r2SCAN+D3 gives Ni3 Sn4 (C2/m, monoclinic) a K0 of 118 GPa. PBE predicts that double perovskite Ba2CoWO6 has a m_spin(Co) of 2.51 μB. Experiment gives it an ordered moment of 2 μB (cubic double perovskite, rock-salt ordered, powder, for Co, 2 K, neutron diffraction). B3LYP predicts that θ-Fe4Al13 has a volume of 15 Å³ per atom. PBE0 predicts that karrooite (MgTi2O5) (Cmcm, orthorhombic) has an E_f of -3.2 eV/atom. Measurements on MgTi2O5 (Cmcm) find a formation enthalpy of -3.251 eV/atom (298 K, solution calorimetry). r2SCAN gives zhangpeishanite (BaClF) a K0 of 46 GPa. In the lab, it shows a bulk modulus of 45 GPa (powder, high-pressure X-ray diffraction). r2SCANh gives O20 P5 Rb3 Ti3 (Pca2_1, orthorhombic) a calculated minimum direct band gap of 4.07 eV. In experiments on O20 P5 Rb3 Ti3 (Pca21), the band gap is 3.54 eV (orthorhombic, UV-Vis diffuse reflectance). r2SCAN0 predicts that halite (NaCl) has a total (electronic + ionic) dielectric constant of 5. Experimentally, it has a static permittivity of 5.9 (rocksalt, at 1 kHz). optB88-vdW gives alpha-Dy an elastic tensor component C33 of 87.8 GPa, an elastic tensor component C44 of 23.6 GPa and an elastic tensor component C66 of 25.1 GPa. When it is measured, the C33 is 78.7 GPa (hcp, single crystal, 298 K), the C44 is 24.3 GPa (hcp, single crystal, 298 K) and the C66 is 26.4 GPa (hexagonal, single crystal, 4.2 K). RPBE gives Te1 Yb1 (Fm-3m, cubic) a K0 of 32 GPa. In experiments on Te1 Yb1 (Fm-3m), the bulk modulus is 46 GPa (powder, high-pressure X-ray diffraction). r2SCAN predicts that alpha-SnSe (Pnma) has a crystal cohesive energy of 3.35 eV/atom. Experimentally, it has a cohesive energy of 619 kJ/mol (heats of formation). B3LYP predicts that YAB (YAl3(BO3)4) has an elastic tensor component C33 of 269 GPa, an elastic tensor component C44 of 72.7 GPa and an elastic tensor component C66 of 101 GPa. Experimentally, it has a C33 of 270.9 GPa (295 K, ultrasonic pulse-echo) and a C44 of 74.9 GPa (295 K, ultrasonic pulse-echo). HSE06+D3 gives EuCdGeS4 (Ama2) (remark: in its own antiferromagnetic order) a magnetic moment of 0.0 Bohr magnetons per atom. BLYP predicts that K2 Mo2 O7 (P-1, triclinic) has a volume of 18 Å³ per atom. Experiment gives it a volume of 15.79 Å³/atom (diffraction). r2SCAN+D3 predicts that CdIn2S4 (Fd-3m) has a volume of 23 Å³ per atom. In experiments on it, the volume is 22.48 Å³/atom (diffraction). B3LYP gives grossular (Ca3Al2Si3O12) a volume of 11 Å³ per atom. Experiment gives it a volume of 9.77 Å³/atom (100 K, diffraction). LDA gives Nb1 Se3 (P2_1/m, monoclinic) a magnetic moment of 0.0 Bohr magnetons per atom.